Ca12Al14O33 (P1); DFT-r2SCAN; shear modulus: 53 GPa; Young's modulus E: 136 GPa
NaF2 (Pnnm, orthorhombic); r2SCAN+rVV10; crystallographic density Dx: 2.57 g/cm³; energy above the convex hull of competing phases: 41 meV/atom; atomisation energy per atom: 2.95 eV/atom
ScNbO4 (Cmcm, orthorhombic), ion: H, by: interstitial, directions: 1; r2SCAN (on a learned potential's structures, which DFT didn't relax again where its forces were small, with any size correction from that potential's own relaxations); Em (H_i, lowest-barrier path): 0.11 eV
Ag2ZnCl4 (Pnma, orthorhombic); a hybrid's calculation of manganese's light (HSE06 ΔSCF on r2SCAN+U's structure, scaled to measurement); emission energy Eem of Mn²⁺: 2.32 eV
RbNaDy2O4 (P63/mmc); DFT-r2SCAN (remark: 4f levels left out); calculated energy gap: 4.56 eV
Ta19Nb4Pb2 (P4/mmm, tetragonal); r2SCAN, for its lowest face; surface energy γ: 0.36 J m-2; work function Φ: 4.16 eV
KSr3Ir2Ta2O12 (P42/n, tetragonal); DFT-r2SCAN; crystallographic density Dx: 8.20 g/cm³; energy above the convex hull of competing phases: 11 meV/atom; atomisation energy per atom: 6.06 eV/atom; density of states at the Fermi level: 0.27 per eV per atom
TlYTeSe (R3m, rhombohedral), H_i center; r2SCAN+rVV10, against HSE06's band edges; depth of the donor charge transition level from the CBM: 1.38 eV; H⁺ interstitial formation energy at the valence band edge: 1.74 eV
Rb2C14Te3 (P1); r2SCAN+rVV10; formation energy from the elements: -0.16 eV/atom
Pt2Nb7N6 (R3m, rhombohedral), (0001) facet, slab: large; DFT-r2SCAN; F adsorption energy (r2SCAN): -0.18 eV
Al7Sb2Te8 (P1, triclinic); derived from HSE06, and from the study of doping limits (r2SCAN+rVV10, against HSE06's band edges); separation of the n-type and p-type Fermi-level pinning energies: 0.83 eV
MgTcO4F (C2/c, monoclinic); r2SCAN+rVV10; EST(h⁺): 0.68 eV; depth of the in-gap state of the self-trapped hole: 1.82 eV